Relaxed structures from a DFT study of Li on Mo's site in MoS2 (R3m)

They can include metastable forms and reference structures, such as a clean host or a free molecule. Learned potentials proposed many of the starting structures, and made any amorphous part.

A periodic cell (LiMo15S32, charge -3), relaxed in r2SCAN+rVV10 with forces of up to 0.12 eV/Å left:
48
Lattice="6.3508 -3.6667 -6.1949 0 7.3333 -6.1949 6.3508 3.6667 6.1949" pbc="T T T"
S 4.771 0.963 -7.768
S 7.938 0.963 -7.768
S 9.5 3.65 -7.763
S 3.208 3.65 -7.762
S 6.353 3.672 -7.777
S 4.792 6.407 -7.755
S 7.913 6.406 -7.758
S 6.354 -1.707 -7.739
S 1.673 6.362 -7.732
S 11.032 6.359 -7.744
Mo 4.786 -0.841 -6.198
Mo 7.922 -0.841 -6.196
Mo 3.195 1.841 -6.2
Mo 9.513 1.842 -6.2
Mo 6.354 1.866 -6.204
Mo 1.65 4.56 -6.197
Mo 4.791 4.573 -6.203
Mo 7.916 4.574 -6.205
Mo 11.058 4.562 -6.201
Li 0.012 7.338 -6.182
Mo 3.222 7.287 -6.191
Mo 6.354 7.328 -6.198
Mo 9.487 7.287 -6.199
S 6.354 -1.706 -4.653
S 11.03 6.36 -4.653
S 4.773 0.968 -4.63
S 7.937 0.968 -4.63
S 3.215 3.648 -4.636
S 6.355 3.676 -4.633
S 9.495 3.651 -4.638
S 1.683 6.356 -4.643
S 4.798 6.401 -4.638
S 7.914 6.402 -4.641
S 4.766 4.581 -1.551
S 7.943 4.581 -1.552
S 3.143 1.813 -1.533
S 6.353 1.833 -1.549
S 9.564 1.815 -1.537
S 6.356 7.361 -1.539
Mo 4.753 2.743 0.001
Mo 7.954 2.743 -0.001
Mo 6.354 5.506 0
S 3.144 1.817 1.536
S 6.354 1.834 1.548
S 9.563 1.814 1.532
S 6.353 7.364 1.531
S 4.764 4.583 1.551
S 7.944 4.582 1.551

A periodic cell (LiMo15S32, charge -3, atomic moments summing to 1.7 μB), relaxed in r2SCAN+rVV10 with forces of up to 0.11 eV/Å left:
48
Lattice="6.3508 -3.6667 -6.1949 0 7.3333 -6.1949 6.3508 3.6667 6.1949" pbc="T T T"
S 6.354 -1.716 -7.761
S 4.769 0.963 -7.766
S 7.94 0.961 -7.765
S 3.187 3.665 -7.76
S 6.353 3.675 -7.774
S 4.787 6.403 -7.76
S 7.919 6.401 -7.762
S 1.641 6.392 -7.743
S 11.064 6.39 -7.748
Li 6.356 -3.639 -6.178
Mo 4.784 -0.837 -6.198
Mo 7.928 -0.84 -6.197
Mo 3.189 1.848 -6.203
Mo 9.52 1.848 -6.202
Mo 6.354 1.867 -6.205
Mo 1.606 4.552 -6.196
Mo 4.783 4.578 -6.203
Mo 7.924 4.577 -6.204
Mo 3.21 7.274 -6.193
Mo 6.355 7.326 -6.198
Mo 9.495 7.269 -6.196
S 6.353 -1.705 -4.628
S 4.769 0.968 -4.636
S 7.94 0.967 -4.637
S 3.192 3.662 -4.641
S 6.354 3.676 -4.637
S 9.516 3.661 -4.642
S 1.651 6.382 -4.633
S 4.791 6.398 -4.635
S 7.917 6.396 -4.634
S 11.055 6.381 -4.635
S 6.355 1.827 -1.554
S 4.765 4.572 -1.554
S 7.945 4.572 -1.554
S 3.17 7.331 -1.565
S 6.354 7.333 -1.552
S 3.141 1.814 -1.53
S 9.57 1.812 -1.53
Mo 4.759 2.738 -0.001
Mo 7.951 2.737 -0.001
Mo 6.355 5.495 -0.002
Mo 4.752 8.217 -0.002
S 3.141 1.817 1.53
S 9.57 1.813 1.527
S 6.354 7.333 1.546
S 6.356 1.829 1.553
S 4.763 4.574 1.55
S 7.948 4.573 1.55

A periodic cell (LiMo15S32, charge -1), relaxed in r2SCAN+rVV10 with forces of up to 0.12 eV/Å left:
48
Lattice="6.3508 -3.6667 -6.1949 0 7.3333 -6.1949 6.3508 3.6667 6.1949" pbc="T T T"
S 6.347 -1.676 -7.783
S 4.762 0.977 -7.769
S 6.345 3.668 -7.785
S 1.635 6.39 -7.765
S 7.896 6.389 -7.776
S 11.022 6.376 -7.773
Mo 7.935 -0.859 -6.21
Mo 4.818 -0.829 -6.208
Mo 6.352 1.866 -6.212
Mo 4.776 4.574 -6.216
Mo 7.91 4.571 -6.214
Mo 9.494 7.217 -6.207
Mo 3.173 7.271 -6.21
S 7.951 0.961 -4.655
S 3.178 3.664 -4.659
S 9.52 3.655 -4.664
S 1.629 6.387 -4.665
S 4.778 6.404 -4.656
S 6.347 -1.672 -4.635
S 4.759 0.983 -4.65
S 6.344 3.673 -4.642
S 7.895 6.384 -4.641
S 11.022 6.368 -4.647
S 4.78 -0.926 -1.572
S 3.149 1.827 -1.552
S 6.368 1.825 -1.573
S 1.598 4.626 -1.571
S 4.775 4.559 -1.572
S 7.95 4.556 -1.572
S 3.166 7.318 -1.569
S 6.349 7.311 -1.579
S 9.532 7.325 -1.578
S 9.592 1.799 -1.53
Mo 6.351 0.004 -0.014
Li 12.674 0.046 -0.01
Mo 4.772 2.73 -0.014
Mo 7.958 2.729 -0.011
Mo 3.187 5.501 -0.018
Mo 6.363 5.482 -0.018
Mo 9.522 5.511 -0.018
Mo 4.771 8.213 -0.023
Mo 7.941 8.238 -0.025
S 3.149 1.828 1.524
S 6.365 1.827 1.549
S 9.589 1.801 1.51
S 4.777 4.563 1.541
S 7.948 4.563 1.543
S 6.35 7.317 1.531

A periodic cell (LiMo15S32, charge -1, atomic moments summing to 1.7 μB), relaxed in r2SCAN+rVV10 with forces of up to 0.12 eV/Å left:
48
Lattice="6.3508 -3.6667 -6.1949 0 7.3333 -6.1949 6.3508 3.6667 6.1949" pbc="T T T"
Li 6.358 3.674 -12.37
S 6.356 -1.718 -7.752
S 4.764 0.956 -7.758
S 7.944 0.956 -7.758
S 3.202 3.651 -7.757
S 6.353 3.671 -7.771
S 9.505 3.65 -7.759
S 1.677 6.368 -7.752
S 11.031 6.366 -7.757
Mo 4.79 -0.861 -6.197
Mo 7.919 -0.86 -6.195
Mo 3.179 1.836 -6.2
Mo 6.354 1.862 -6.201
Mo 1.642 4.579 -6.197
Mo 4.787 4.578 -6.202
Mo 7.921 4.579 -6.203
Mo 11.066 4.578 -6.2
Mo 3.218 7.289 -6.196
Mo 9.491 7.288 -6.202
S 6.355 -1.718 -4.64
S 4.763 0.959 -4.638
S 7.945 0.961 -4.638
S 3.207 3.651 -4.641
S 6.355 3.675 -4.634
S 9.501 3.651 -4.643
S 1.691 6.36 -4.627
S 4.798 6.406 -4.636
S 7.914 6.406 -4.637
S 11.018 6.358 -4.631
S 4.794 -0.925 -1.565
S 7.912 -0.925 -1.568
S 6.354 1.835 -1.557
S 4.771 4.579 -1.557
S 7.937 4.579 -1.558
S 3.151 1.82 -1.539
S 9.558 1.822 -1.542
S 6.356 7.358 -1.544
Mo 6.354 0.004 -0.004
Mo 4.759 2.746 -0.001
Mo 7.95 2.745 -0.002
Mo 3.178 5.503 -0.005
Mo 6.354 5.505 -0.002
S 3.153 1.822 1.539
S 9.556 1.82 1.535
S 6.353 7.36 1.536
S 6.355 1.835 1.552
S 4.771 4.581 1.555
S 7.938 4.579 1.555

A periodic cell (LiMo15S32, charge +1), relaxed in r2SCAN+rVV10 with forces of up to 0.19 eV/Å left:
48
Lattice="6.3508 -3.6667 -6.1949 0 7.3333 -6.1949 6.3508 3.6667 6.1949" pbc="T T T"
S 6.352 -1.728 -7.786
S 6.35 3.665 -7.777
S 1.68 6.373 -7.784
S 11.025 6.376 -7.786
Li 6.351 -3.647 -6.202
Mo 4.789 -0.89 -6.21
Mo 7.914 -0.89 -6.21
Mo 6.351 1.855 -6.209
Mo 1.62 4.6 -6.209
Mo 4.782 4.58 -6.211
Mo 7.92 4.58 -6.212
Mo 11.083 4.6 -6.212
Mo 3.212 7.29 -6.215
Mo 9.491 7.29 -6.221
S 4.753 0.944 -4.659
S 7.951 0.944 -4.66
S 3.192 3.65 -4.661
S 9.511 3.649 -4.664
S 6.351 -1.739 -4.644
S 6.352 3.671 -4.643
S 1.691 6.367 -4.629
S 4.795 6.408 -4.644
S 7.91 6.407 -4.646
S 11.01 6.364 -4.631
S 4.795 -0.929 -1.583
S 7.906 -0.93 -1.584
S 3.159 1.821 -1.562
S 6.351 1.833 -1.577
S 9.543 1.823 -1.565
S 1.596 4.611 -1.565
S 4.773 4.574 -1.578
S 7.93 4.575 -1.577
S 11.107 4.612 -1.565
S 3.161 7.317 -1.564
S 6.352 7.346 -1.564
S 9.541 7.317 -1.562
Mo 6.351 0.009 -0.016
Mo 4.759 2.742 -0.018
Mo 7.943 2.742 -0.018
Mo 3.19 5.494 -0.018
Mo 6.351 5.506 -0.017
Mo 9.513 5.494 -0.016
S 3.162 1.822 1.529
S 6.351 1.834 1.543
S 9.541 1.82 1.526
S 4.773 4.574 1.545
S 7.928 4.573 1.546
S 6.35 7.347 1.53

A periodic cell (LiMo15S32, charge -2, atomic moments summing to 0.8 μB), relaxed in r2SCAN+rVV10 with forces of up to 0.11 eV/Å left:
48
Lattice="6.3508 -3.6667 -6.1949 0 7.3333 -6.1949 6.3508 3.6667 6.1949" pbc="T T T"
S 6.354 -1.689 -7.755
S 4.766 0.97 -7.764
S 7.944 0.968 -7.764
S 3.193 3.657 -7.757
S 6.353 3.674 -7.777
S 4.793 6.405 -7.758
S 7.912 6.403 -7.76
S 1.662 6.375 -7.74
S 11.041 6.373 -7.748
Li 6.358 -3.64 -6.182
Mo 4.795 -0.835 -6.197
Mo 7.918 -0.838 -6.197
Mo 3.183 1.843 -6.2
Mo 9.526 1.842 -6.2
Mo 6.354 1.869 -6.203
Mo 1.61 4.559 -6.197
Mo 4.789 4.575 -6.203
Mo 7.919 4.576 -6.204
Mo 3.207 7.264 -6.193
Mo 9.499 7.259 -6.198
S 6.354 -1.684 -4.636
S 4.766 0.974 -4.634
S 7.943 0.973 -4.635
S 3.198 3.657 -4.642
S 6.354 3.677 -4.632
S 9.511 3.658 -4.644
S 1.669 6.369 -4.64
S 4.796 6.4 -4.638
S 7.912 6.399 -4.638
S 11.038 6.369 -4.644
S 6.355 1.832 -1.555
S 4.768 4.57 -1.555
S 7.943 4.57 -1.555
S 3.164 7.323 -1.563
S 6.355 7.332 -1.553
S 3.138 1.815 -1.53
S 9.573 1.814 -1.53
Mo 6.354 0.003 -0.003
Mo 4.758 2.738 0
Mo 7.951 2.738 0
Mo 6.355 5.492 -0.001
Mo 4.748 8.224 -0.005
S 3.138 1.817 1.532
S 9.573 1.814 1.528
S 6.353 7.335 1.545
S 6.356 1.833 1.555
S 4.766 4.572 1.554
S 7.944 4.572 1.554

A periodic cell (LiMo15S32, charge -2, atomic moments summing to 2.5 μB), relaxed in r2SCAN+rVV10 with forces of up to 0.10 eV/Å left:
48
Lattice="6.3508 -3.6667 -6.1949 0 7.3333 -6.1949 6.3508 3.6667 6.1949" pbc="T T T"
Li 6.357 3.667 -12.371
S 6.354 -1.744 -7.761
S 4.767 0.947 -7.76
S 7.941 0.947 -7.76
S 3.201 3.657 -7.76
S 6.354 3.67 -7.769
S 9.507 3.658 -7.76
S 1.657 6.384 -7.755
S 11.052 6.384 -7.757
Mo 4.779 -0.866 -6.197
Mo 7.929 -0.865 -6.196
Mo 3.185 1.84 -6.202
Mo 9.523 1.84 -6.202
Mo 6.354 1.857 -6.203
Mo 1.641 4.575 -6.197
Mo 4.784 4.58 -6.202
Mo 7.924 4.58 -6.202
Mo 11.067 4.575 -6.198
Mo 3.222 7.299 -6.196
Mo 6.355 7.327 -6.198
Mo 9.487 7.298 -6.198
S 6.354 -1.741 -4.632
S 4.767 0.951 -4.64
S 7.942 0.952 -4.64
S 3.205 3.654 -4.64
S 6.354 3.672 -4.638
S 9.504 3.655 -4.641
S 1.673 6.372 -4.619
S 4.792 6.404 -4.633
S 7.919 6.404 -4.633
S 11.037 6.371 -4.621
S 4.788 -0.926 -1.567
S 7.92 -0.927 -1.568
S 6.354 1.83 -1.554
S 4.77 4.582 -1.557
S 7.939 4.582 -1.556
S 3.155 1.822 -1.54
S 9.553 1.823 -1.541
S 6.355 7.362 -1.543
Mo 4.761 2.747 -0.002
Mo 7.948 2.747 -0.002
Mo 6.354 5.508 -0.003
S 3.156 1.824 1.537
S 9.553 1.823 1.535
S 6.354 7.363 1.535
S 6.354 1.832 1.551
S 4.768 4.583 1.552
S 7.94 4.583 1.552

A periodic cell (LiMo15S32, atomic moments summing to 0.8 μB), relaxed in r2SCAN+rVV10 with forces of up to 0.15 eV/Å left:
48
Lattice="6.3508 -3.6667 -6.1949 0 7.3333 -6.1949 6.3508 3.6667 6.1949" pbc="T T T"
S 6.36 -1.695 -7.785
S 4.763 0.96 -7.765
S 3.193 3.655 -7.759
S 6.356 3.669 -7.782
S 1.667 6.379 -7.765
S 11.054 6.378 -7.774
Li 6.355 -3.622 -6.193
Mo 4.8 -0.861 -6.213
Mo 7.921 -0.861 -6.209
Mo 6.359 1.862 -6.212
Mo 1.611 4.574 -6.204
Mo 4.79 4.576 -6.21
Mo 7.93 4.576 -6.215
Mo 3.203 7.264 -6.202
Mo 9.515 7.262 -6.217
S 4.763 0.959 -4.656
S 7.957 0.962 -4.657
S 3.198 3.651 -4.654
S 9.522 3.654 -4.661
S 6.36 -1.699 -4.64
S 6.362 3.672 -4.643
S 1.676 6.371 -4.633
S 4.804 6.4 -4.644
S 7.922 6.399 -4.65
S 11.041 6.371 -4.642
S 4.795 -0.931 -1.574
S 7.918 -0.932 -1.581
S 6.359 1.827 -1.574
S 9.569 1.817 -1.554
S 1.604 4.625 -1.571
S 4.778 4.563 -1.574
S 7.944 4.564 -1.572
S 3.176 7.32 -1.571
S 6.363 7.325 -1.566
S 3.151 1.814 -1.546
Mo 6.361 0.006 -0.015
Mo 4.768 2.734 -0.013
Mo 7.952 2.733 -0.014
Mo 3.195 5.501 -0.019
Mo 6.36 5.489 -0.015
Mo 9.524 5.5 -0.015
Mo 4.758 8.238 -0.017
S 3.152 1.821 1.527
S 6.361 1.828 1.547
S 9.569 1.816 1.518
S 4.776 4.566 1.545
S 7.943 4.564 1.545
S 6.357 7.326 1.537

A periodic cell (LiMo15S32, atomic moments summing to 2.3 μB), relaxed in r2SCAN+rVV10 with forces of up to 0.16 eV/Å left:
48
Lattice="6.3508 -3.6667 -6.1949 0 7.3333 -6.1949 6.3508 3.6667 6.1949" pbc="T T T"
S 6.356 -1.699 -7.773
S 4.756 0.962 -7.768
S 7.946 0.962 -7.769
S 6.349 3.674 -7.78
S 1.635 6.36 -7.738
S 11.066 6.355 -7.741
Li 6.344 -3.596 -6.204
Mo 4.791 -0.856 -6.209
Mo 7.917 -0.854 -6.208
Mo 6.351 1.863 -6.212
Mo 1.629 4.538 -6.214
Mo 4.776 4.582 -6.214
Mo 7.924 4.58 -6.216
Mo 3.216 7.293 -6.21
Mo 9.489 7.288 -6.211
S 4.756 0.964 -4.651
S 7.947 0.966 -4.65
S 11.058 6.349 -4.675
S 1.635 6.359 -4.682
S 6.355 -1.699 -4.646
S 3.201 3.654 -4.645
S 6.351 3.679 -4.648
S 9.499 3.654 -4.647
S 4.789 6.403 -4.644
S 7.912 6.401 -4.646
S 4.787 -0.928 -1.585
S 7.915 -0.929 -1.585
S 3.147 1.818 -1.554
S 6.353 1.831 -1.571
S 9.561 1.816 -1.554
S 4.766 4.566 -1.572
S 7.939 4.566 -1.571
S 3.147 7.314 -1.586
S 6.352 7.321 -1.568
S 9.552 7.318 -1.585
Mo 6.351 -0.001 -0.018
Mo 4.755 2.738 -0.015
Mo 7.951 2.737 -0.016
Mo 3.181 5.505 -0.016
Mo 6.352 5.484 -0.016
Mo 9.522 5.505 -0.016
Mo 4.72 8.204 -0.023
S 3.151 1.821 1.526
S 6.354 1.83 1.538
S 9.556 1.818 1.524
S 4.768 4.568 1.543
S 7.937 4.567 1.542
S 6.35 7.326 1.527

A periodic cell (LiMo15S32, charge -4, atomic moments summing to 0.8 μB), relaxed in r2SCAN+rVV10 with forces of up to 0.12 eV/Å left:
48
Lattice="6.3508 -3.6667 -6.1949 0 7.3333 -6.1949 6.3508 3.6667 6.1949" pbc="T T T"
S 4.775 0.954 -7.771
S 7.934 0.953 -7.77
S 3.207 3.656 -7.765
S 6.353 3.672 -7.774
S 9.501 3.656 -7.765
S 4.789 6.405 -7.758
S 7.919 6.405 -7.76
S 6.354 -1.731 -7.748
S 1.657 6.375 -7.737
S 11.049 6.373 -7.743
Mo 4.774 -0.845 -6.197
Mo 7.933 -0.844 -6.196
Mo 3.205 1.846 -6.202
Mo 9.504 1.847 -6.202
Mo 6.354 1.86 -6.205
Mo 1.649 4.554 -6.197
Mo 4.788 4.575 -6.204
Mo 7.921 4.575 -6.204
Mo 11.059 4.554 -6.199
Li 0.009 7.334 -6.181
Mo 3.23 7.298 -6.192
Mo 6.355 7.317 -6.198
Mo 9.479 7.298 -6.196
S 6.354 -1.726 -4.643
S 4.776 0.959 -4.631
S 7.933 0.96 -4.631
S 3.212 3.653 -4.636
S 6.355 3.673 -4.638
S 9.497 3.655 -4.636
S 1.669 6.368 -4.639
S 4.794 6.4 -4.635
S 7.918 6.4 -4.636
S 11.043 6.37 -4.644
S 7.945 4.585 -1.55
S 3.148 1.815 -1.533
S 6.353 1.83 -1.547
S 9.559 1.817 -1.536
S 4.763 4.584 -1.55
S 6.354 7.363 -1.538
Mo 4.753 2.744 0
Mo 7.954 2.744 -0.001
Mo 6.354 5.51 -0.001
S 3.149 1.818 1.535
S 6.355 1.832 1.547
S 9.559 1.817 1.532
S 4.76 4.586 1.548
S 7.948 4.585 1.548
S 6.353 7.366 1.53

A periodic cell (LiMo31S64, charge +1), relaxed in r2SCAN+rVV10 with forces of up to 0.15 eV/Å left:
96
Lattice="-12.7017 0 0 -6.3508 -11 0 -6.3508 -3.6667 12.3898" pbc="T T T"
Li -6.343 -10.975 0.011
Mo -12.707 -5.484 -0.001
Mo -6.348 -5.473 -0.001
Mo -11.064 -2.74 0.005
Mo -1.644 -2.738 0.008
S -15.908 -9.182 1.53
S -9.504 -9.177 1.532
S -7.942 -6.39 1.547
S -12.699 -3.635 1.541
S -12.705 -9.158 1.554
S -6.349 -9.068 1.573
S -14.29 -6.416 1.556
S -11.123 -6.417 1.556
S -4.76 -6.382 1.559
S -9.503 -3.682 1.55
S -6.348 -3.662 1.569
S -3.196 -3.678 1.556
S -11.019 -0.962 1.583
S -1.672 -0.959 1.58
S -7.905 -0.923 1.557
S -4.785 -0.919 1.552
S -19.052 -10.996 4.642
S -15.876 -10.998 4.643
S -12.701 -10.997 4.643
S -9.527 -10.997 4.643
S -17.464 -8.245 4.642
S -14.291 -8.247 4.644
S -11.113 -8.246 4.644
S -7.939 -8.244 4.642
S -15.878 -5.495 4.642
S -12.702 -5.493 4.643
S -9.524 -5.495 4.642
S -6.351 -5.496 4.644
S -14.29 -2.747 4.642
S -11.111 -2.746 4.642
S -7.939 -2.747 4.644
S -4.762 -2.747 4.644
Mo -19.053 -12.831 6.193
Mo -15.878 -12.83 6.196
Mo -12.702 -12.831 6.196
Mo -9.526 -12.831 6.195
Mo -17.465 -10.079 6.193
Mo -14.291 -10.08 6.195
Mo -11.115 -10.081 6.195
Mo -7.94 -10.079 6.193
Mo -15.879 -7.327 6.194
Mo -12.703 -7.328 6.194
Mo -9.526 -7.327 6.195
Mo -6.351 -7.329 6.194
Mo -14.291 -4.58 6.194
Mo -11.114 -4.579 6.194
Mo -7.939 -4.581 6.196
Mo -4.764 -4.581 6.196
S -19.053 -10.997 7.744
S -15.878 -10.997 7.748
S -12.702 -10.998 7.747
S -9.525 -10.997 7.747
S -17.465 -8.246 7.748
S -14.29 -8.246 7.746
S -11.114 -8.246 7.745
S -7.938 -8.247 7.747
S -15.876 -5.497 7.749
S -12.701 -5.495 7.746
S -9.526 -5.495 7.749
S -14.289 -2.748 7.748
S -11.114 -2.748 7.749
S -7.938 -2.748 7.749
S -4.762 -2.748 7.749
S -6.35 -5.497 7.751
S -19.057 -12.823 10.83
S -15.856 -12.838 10.843
S -12.697 -12.734 10.808
S -20.64 -10.08 10.831
S -17.475 -10.081 10.83
S -14.294 -10.051 10.837
S -11.11 -10.046 10.828
S -15.857 -7.343 10.84
S -12.7 -7.328 10.819
S -9.544 -7.342 10.833
S -17.381 -4.623 10.817
S -14.259 -4.591 10.828
S -11.139 -4.588 10.829
S -8.007 -4.619 10.816
S -22.259 -12.846 10.854
S -19.052 -7.299 10.854
Mo -19.052 -14.654 12.387
Mo -20.652 -11.917 12.387
Mo -17.461 -11.919 12.385
Mo -14.26 -11.876 12.379
Mo -11.153 -11.855 12.386
Mo -22.223 -9.165 12.386
Mo -15.888 -9.169 12.387
Mo -14.267 -6.418 12.387
Mo -11.131 -6.418 12.387
Mo -15.848 -3.723 12.384
Mo -9.546 -3.711 12.374

A periodic cell (LiMo31S64, atomic moments summing to 0.9 μB), relaxed in r2SCAN+rVV10 with forces of up to 0.10 eV/Å left:
96
Lattice="-12.7017 0 0 -6.3508 -11 0 -6.3508 -3.6667 12.3898" pbc="T T T"
Li -6.351 -10.949 0.019
Mo -14.301 -8.257 0
Mo -4.795 -8.171 -0.001
Mo -12.705 -5.495 0
Mo -9.533 -5.492 -0.001
Mo -11.086 -2.752 0.003
Mo -7.923 -2.75 0
Mo -1.618 -2.754 0.001
Mo -4.776 -2.749 -0.001
Mo -9.512 -0.067 0.002
S -15.919 -9.177 1.534
S -9.488 -9.176 1.529
S -12.701 -3.652 1.547
S -12.703 -9.161 1.559
S -6.348 -9.03 1.579
S -14.293 -6.42 1.554
S -11.118 -6.423 1.554
S -7.944 -6.37 1.55
S -4.759 -6.366 1.559
S -9.513 -3.673 1.555
S -6.349 -3.652 1.569
S -3.187 -3.671 1.556
S -11.038 -0.95 1.577
S -7.909 -0.922 1.559
S -4.786 -0.92 1.555
S -1.658 -0.947 1.573
S -19.053 -10.992 4.64
S -15.876 -10.994 4.641
S -12.701 -10.993 4.641
S -9.527 -10.994 4.642
S -17.464 -8.24 4.642
S -14.291 -8.242 4.642
S -11.111 -8.243 4.642
S -7.938 -8.24 4.643
S -15.878 -5.492 4.642
S -12.701 -5.49 4.641
S -9.525 -5.492 4.642
S -6.351 -5.492 4.644
S -14.29 -2.742 4.643
S -11.112 -2.742 4.643
S -7.938 -2.743 4.644
S -4.763 -2.743 4.644
Mo -19.053 -12.826 6.195
Mo -15.877 -12.826 6.196
Mo -12.702 -12.824 6.197
Mo -9.527 -12.826 6.197
Mo -17.465 -10.075 6.194
Mo -14.29 -10.075 6.195
Mo -11.115 -10.075 6.195
Mo -7.94 -10.075 6.194
Mo -15.878 -7.324 6.196
Mo -12.702 -7.325 6.194
Mo -9.526 -7.324 6.197
Mo -6.351 -7.325 6.196
Mo -14.291 -4.576 6.196
Mo -11.114 -4.576 6.196
Mo -7.939 -4.576 6.198
Mo -4.764 -4.576 6.198
S -19.053 -10.992 7.747
S -12.702 -10.991 7.75
S -14.289 -8.242 7.749
S -11.114 -8.242 7.749
S -12.702 -5.493 7.749
S -15.877 -10.992 7.751
S -9.527 -10.992 7.751
S -17.465 -8.243 7.751
S -7.939 -8.243 7.752
S -15.877 -5.492 7.752
S -9.526 -5.492 7.753
S -6.351 -5.493 7.754
S -14.289 -2.743 7.751
S -11.114 -2.743 7.751
S -7.937 -2.743 7.752
S -4.764 -2.743 7.752
S -19.055 -12.826 10.831
S -12.698 -12.7 10.811
S -20.642 -10.088 10.836
S -17.469 -10.088 10.836
S -14.294 -10.035 10.837
S -11.11 -10.034 10.83
S -19.05 -7.317 10.845
S -15.866 -7.336 10.838
S -12.701 -7.318 10.82
S -9.536 -7.337 10.832
S -17.402 -4.608 10.83
S -14.265 -4.589 10.834
S -11.139 -4.587 10.831
S -7.997 -4.607 10.825
S -22.269 -12.845 10.859
S -15.84 -12.841 10.853
Mo -19.052 -14.652 12.388
Mo -17.46 -11.923 12.388
Mo -14.256 -11.851 12.385
Mo -9.525 -9.159 12.388
Mo -12.7 -9.124 12.388
Mo -9.537 -3.733 12.384

A periodic cell (LiMo31S64, charge -3), relaxed in r2SCAN+rVV10:
96
Lattice="-12.7017 0 0 -6.3508 -11 0 -6.3508 -3.6667 12.3898" pbc="T T T"
Li -19.047 -10.995 0.02
Mo -12.701 -10.999 0.004
Mo -14.298 -8.248 0.006
Mo -11.106 -8.248 0.005
Mo -7.922 -8.18 0.006
Mo -4.782 -8.18 0.007
Mo -12.703 -5.484 0.006
Mo -9.52 -5.489 0.004
Mo -6.35 -5.465 0.004
Mo -3.181 -5.488 0.004
Mo -11.055 -2.76 0.008
Mo -7.915 -2.755 0.004
Mo -4.785 -2.755 0.004
Mo -1.646 -2.758 0.006
Mo -9.485 -0.039 0.008
Mo -3.217 -0.036 0.005
S -15.908 -9.176 1.542
S -9.498 -9.176 1.541
S -12.703 -3.629 1.543
S -12.702 -9.159 1.557
S -6.352 -9.059 1.551
S -14.29 -6.411 1.557
S -11.115 -6.411 1.557
S -7.94 -6.372 1.565
S -4.761 -6.372 1.565
S -9.497 -3.678 1.565
S -6.35 -3.658 1.574
S -3.203 -3.677 1.564
S -11.03 -0.96 1.555
S -1.668 -0.956 1.55
S -7.907 -0.925 1.565
S -4.792 -0.924 1.564
S -19.053 -10.994 4.625
S -15.876 -10.996 4.632
S -12.702 -10.996 4.637
S -9.527 -10.996 4.632
S -17.466 -8.241 4.632
S -14.292 -8.245 4.634
S -11.112 -8.245 4.635
S -7.937 -8.241 4.632
S -15.879 -5.493 4.638
S -12.702 -5.491 4.635
S -9.524 -5.493 4.638
S -6.351 -5.493 4.64
S -14.292 -2.743 4.632
S -11.111 -2.744 4.632
S -7.938 -2.744 4.64
S -4.764 -2.744 4.64
Mo -19.053 -12.827 6.185
Mo -15.877 -12.827 6.192
Mo -12.702 -12.827 6.197
Mo -9.526 -12.827 6.192
Mo -17.465 -10.077 6.185
Mo -14.289 -10.079 6.191
Mo -11.114 -10.079 6.191
Mo -7.938 -10.077 6.185
Mo -15.878 -7.327 6.191
Mo -12.702 -7.327 6.188
Mo -9.525 -7.327 6.191
Mo -6.351 -7.328 6.192
Mo -14.291 -4.577 6.191
Mo -11.113 -4.577 6.191
Mo -7.939 -4.577 6.197
Mo -4.763 -4.577 6.197
S -19.053 -10.994 7.74
S -15.879 -10.993 7.747
S -9.525 -10.993 7.747
S -17.465 -8.245 7.747
S -14.289 -8.243 7.745
S -11.115 -8.243 7.745
S -7.939 -8.245 7.747
S -12.702 -5.495 7.744
S -14.288 -2.743 7.747
S -11.116 -2.743 7.747
S -12.702 -10.993 7.752
S -15.877 -5.494 7.752
S -9.527 -5.494 7.752
S -6.351 -5.495 7.755
S -7.94 -2.743 7.755
S -4.763 -2.743 7.755
S -19.054 -12.824 10.843
S -20.64 -10.078 10.843
S -17.467 -10.077 10.844
S -14.29 -10.04 10.835
S -11.112 -10.041 10.835
S -15.85 -7.342 10.836
S -12.701 -7.324 10.824
S -9.552 -7.342 10.835
S -14.262 -4.59 10.836
S -11.142 -4.59 10.835
S -22.259 -12.844 10.862
S -15.848 -12.842 10.86
S -12.703 -12.73 10.858
S -19.053 -7.295 10.861
S -17.389 -4.621 10.862
S -8.016 -4.621 10.855
